formula & symmetry & system & theory & remark & calculated band gap [eV] & experiment \\
\hline
Ge6S2Se3Te & C2/m & - & HISS+SOC & doubtful: so small a gap may close between the k-points & 0.07 & - \\
ReB3 & R-3m & - & HSE & - & 0.00 & - \\
delta′-NbN & P63/mmc & at 10 GPa & HSE & - & 0.00 & NbN (Fm-3m) at ambient pressure: band gap = 0 eV (a metal, no gap) \\
ilmenite CdSnO3 & R-3 & - & vdW-DF-cx & - & 1.17 & band gap = 3.07 eV (ilmenite) \\
MgTi2Zr & P4mm & - & sX-LDA & - & 0.00 & - \\
CdHfO3 & R-3 & - & r²SCAN50 & - & 7.92 & - \\
D03 Mn3Ga & Fm-3m & - & GGA-PBEsol & not the ground state & 0.00 & Mn3Ga (tetragonal DO22, I4/mmm): band gap = 0 eV (a metal, no gap) \\
BeHg2ZnTe4 & R3m & - & GW (G0W0@r²SCAN) & - & 0.85 & - \\
AgInC4N4 & P-43m & at 1.5 GPa & B3PW91 & - & 6.00 & - \\
Ba3Sc2Cu2O5S2 & I4/mmm & ε_[001] = -1.5%, uniaxial & GW (G0W0@HSE06) & - & 3.27 & unstrained Ba3Sc2Cu2O5S2 (I4/mmm): band gap = 3.24 eV (powder, diffuse reflectance) \\
ordered Sn0.125Ge0.25Si0.625 & R3m & - & HSE & - & 0.61 & - \\
Mg2Y2HgAu3 & I4mm & - & HSE12s & - & 0.00 & - \\
BeMg3Se4 & I-42m & - & HSE & - & 3.75 & - \\
CsRbAuF6 & Cm & (010) biaxial strain, ε = +1% & r²SCAN+SOC & - & 0.00 & - \\
Tl2MnCl5Br & I4mm & - & PBEsol+DMFT & - & 1.34 & - \\
Mg2NBr & R3m & - & v2-sregTM & - & 2.05 & - \\
AlInGa2S4Se2 & P1 & ε_[010] = +0.8%, uniaxial & LDA & - & 0.55 & - \\
GaAl2Sb3 & C222_1 & - & HSE & - & 1.54 & - \\
ordered Hf0.5Ti0.5Nb3 & Cmmm & - & GGA-PBEsol & - & 0.00 & - \\
Mn2InGe & I4mm & - & HSE12s & doubtful: it relaxed to a cell whose proportions differ from the given one's by over 8% & 0.00 & - \\
LiSnNO & R3m & constrained to the LiGeNO lattice & r²SCAN & - & 1.99 & - \\
Ti2TaNi & P4/mmm & - & rVV10 & - & 0.00 & - \\
Sr2Ga2Al2TeS7 & Cm & - & r²SCAN & - & 3.17 & - \\
Mg4PtCu & I422 & - & BLYP & - & 0.00 & - \\